DFT results

crystal, space group, system, theory, remark, ω_max(Γ) [cm^-1], experiment
Hf3Zr2S6Se4, P3m1, at 0.5 GPa, HSE06+D3(BJ), without LO-TO splitting, 364, -
InGa3Te2S2, P3m1, at 3 GPa, r2SCAN+D3(BJ), without LO-TO splitting, 320, -
MgS (magnesium sulphide), P63mc, -, PBEsol, without LO-TO splitting, 414, MgS (Fm-3m): highest zone-centre phonon 240 cm⁻¹ (infrared spectroscopy)
MgCd3S3Se, P3m1, -, LDA, without LO-TO splitting, 326, -
TaRhNi2, I4/mmm, -, PBEsol, without LO-TO splitting, 246, -
zinc lead mercury sulfide (ZnPb2HgS4), P-42m, -, r2SCAN, without LO-TO splitting, 284, -
beryllium cadmium mercury sulfide (BeCdHgS3), P3m1, -, r2SCAN, without LO-TO splitting, 607, -
intermetallic MgIr3, Imm2, at 6 GPa, PET-OMat-S (machine-learned potential), without LO-TO splitting, 354, -
Ta3Ru4Cu, Pmmm, -, PET-MAD-S 1.6 (machine-learned potential), without LO-TO splitting, 219, -
B27 titanium monosilicide, -, +1.6% biaxial strain in the (100) plane, r2SCAN, without LO-TO splitting, 446, -
tin silicide (SnSi3), P3m1, -, PBEsol, without LO-TO splitting, 464, -
ZnInAsSe, R3m, -, PET-OMat-S (machine-learned potential), without LO-TO splitting, 219, -
intermetallic V4Fe, I4/m, at 6 GPa, PBEsol, without LO-TO splitting, 349, -
WTeO6, R-3, -, r2SCAN, without LO-TO splitting, 974, -
ZnIn2Se4 (zinc indium selenide), P-42m, -1% biaxial strain in the (001) plane, HSE06, without LO-TO splitting, 219, -
Hf2Ge, I4/mcm, -2% biaxial strain in the (001) plane, PBEsol, without LO-TO splitting, 262, -